DFT results

WC gives TaNb3TiN5 in P3m1 (remark: doubtful: it includes the strain energy of another functional's geometry) an enthalpy of formation of -1.41 eV atom⁻¹.

r2SCAN meta-GGA predicts that chalcopyrite MgSiP<sub>2</sub> (shear strain of +1.5% between the [100] and [001] directions) has an average nearest-neighbor distance of 2.323 angstrom, a shortest center-to-vertex distance in the Si coordination polyhedron of 2.248 angstrom and a longest Si bond length in the first coordination shell of 2.258 angstrom.

DFT (PBEsol) predicts that Zn<sub>2</sub>TiPbO<sub>6</sub> in #146 has a G<sub>VRH</sub> of 61.30 GPa, a Young's modulus E in the Hill approximation of 164.0 GPa, an elastic stiffness coefficient c<sub>11</sub> of 278.2 GPa, an elastic stiffness coefficient c<sub>12</sub> of 146.4 GPa and an elastic stiffness coefficient c<sub>13</sub> of 113.6 GPa.

vdW-DF-cx gives GeTa<sub>3</sub>C<sub>3</sub>Sn in #38 a density of states within about 0.2 eV of the Fermi energy of 0.387 states/eV per atom.

r2SCAN meta-GGA gives CaZrSn<sub>2</sub>O<sub>7</sub> in #5 (constrained to the CaZrTi<sub>2</sub>O<sub>7</sub> lattice) (remark: without LO-TO splitting) a highest optical phonon frequency at Γ of 887 cm^-1.

r2SCAN meta-GGA gives KLi<sub>2</sub>SbS<sub>4</sub> in #121 (shear strain of +3% between the [110] and [001] directions) (remark: without LO-TO splitting) a highest optical phonon frequency at Γ of 385 cm^-1.

PET-MAD-S 1.6 (machine-learned potential) gives PbCdSe<sub>2</sub> in #166 (remark: without LO-TO splitting) a highest optical phonon frequency at Γ of 155 cm^-1.

revTPSS gives ordered LuNiGe<sub>0.5</sub>Si<sub>0.5</sub> in #187 (remark: doubtful: it includes the strain energy of another functional's geometry) an enthalpy of formation of -0.90 eV atom⁻¹.

HSE06 hybrid DFT gives GaS in #58 (uniaxial strain ∥ [100]: +1%) a calculated E<sub>g</sub> (direct) of 2.900 eV. Measurements on unstrained GaS (P63/mmc) find a smallest direct gap of 2.92 eV (modulated reflectance at room temperature).

HSE06 hybrid DFT predicts that SrMgOTe in #186 has a calculated E<sub>g</sub> of 3.09 eV.

DFT (PBEsol) predicts that CsKBaMnBr<sub>6</sub> in #156 (remark: doubtful: the cell and its end members may not have kept one structure) has a mixing energy relative to Cs<sub>2</sub>BaMnBr<sub>6</sub> and K<sub>2</sub>BaMnBr<sub>6</sub> in the P-3m1 structure of 0.789 meV per atom.

DFT-LDA gives TiRuRhAl in F-43m a density of states within about 0.2 eV of the Fermi energy of 0.070 states/eV per atom, a G<sub>VRH</sub> of 131.3 GPa, a Young's modulus E in the Hill approximation of 333.8 GPa, an elastic stiffness coefficient c<sub>11</sub> of 432.8 GPa, an elastic stiffness coefficient c<sub>12</sub> of 147.6 GPa and an elastic stiffness coefficient c<sub>44</sub> of 124.3 GPa.

DFT (PBEsol) gives Li<sub>2</sub>CsCl<sub>3</sub> in #71 (constrained to the Li<sub>2</sub>TlCl<sub>3</sub> lattice) (remark: without LO-TO splitting) a highest optical phonon frequency at Γ of 382 cm^-1.

r2SCAN meta-GGA gives Ge<sub>2</sub>BiSbTe<sub>5</sub> in #8 a calculated E<sub>g</sub> of 0.21 eV.

rigid-ion Morse (force field) predicts that Mg<sub>6</sub>TiO<sub>8</sub> in #225 (uniaxial strain ∥ [001]: -0.75%) has a wavenumber of the lowest-lying optical phonon at the Brillouin zone centre (negative if imaginary) of 157.0 cm^-1.

PET-OMAD-S (machine-learned potential) predicts that Sc<sub>2</sub>TiNb<sub>3</sub>Mo<sub>3</sub>Ga<sub>3</sub> in #35 has an average volume per atom of 16.6 A^3/atom.

AM05 predicts that MnFeAuAl<sub>3</sub> in #139 has a density of states within about 0.4 eV of the Fermi energy of 0.774 states/eV per atom, a spin polarization near E<sub>F</sub> of -49.97 % and a highest spin moment of any atom of 1.568 Bohr magnetons.

PET-OMat-S (machine-learned potential) predicts that La<sub>2</sub>O<sub>2</sub>Se in #139 has an average volume per atom of 20.9 A^3/atom. Experimentally, La2O2Se (P-3m1) has a volume of 20.44 Å³/atom (diffraction).

HSE06 hybrid DFT predicts that Ga<sub>3</sub>AlBAs<sub>5</sub> in #160 (constrained to the Ga<sub>3</sub>AlBP<sub>5</sub> lattice) has a calculated E<sub>g</sub> (direct) of 1.086 eV.

HISS predicts that ordered ZnSnP<sub>1.5</sub>As<sub>0.5</sub> in #5 has an average volume per atom of 23.0 A^3/atom.

DFT (PBEsol) gives La2AgZn3 in P-6m2 an enthalpy of formation of -0.31 eV atom⁻¹.

r2SCAN meta-GGA gives Zr<sub>6</sub>AgIn in #200 an enthalpy of formation of -0.17 eV atom⁻¹.

MGGAC predicts that MgSeO in P213 has a m<sub>h</sub>* (harmonic average over directions) of 1.474 m_0.

AM05 gives Al3BP3Sb in Amm2 a m<sub>h</sub>* (harmonic average over directions) of 0.290 m_0.